Computed values

At the r2SCAN meta-GGA level, Pd2Cu2Zn7 (space group Imm2) shows an atomic volume of 13.9 A^3/atom.

According to r²SCAN+rVV10, C8H5NO3 (space group P21/c) has an atomic volume of 10.0 A^3/atom.

At the r2SCAN meta-GGA level, ye'elimite (Ca4Al6O12(SO4)) (space group I-43m) shows an atomic volume of 13.9 A^3/atom. Experiment gives Ca4Al6O12(SO4) (I23) a volume of 14.37 Å³/atom (diffraction).

At the r2SCAN meta-GGA level, orthorhombic Ni3Pd5 (space group Cmmm) shows an atomic volume of 13.5 A^3/atom.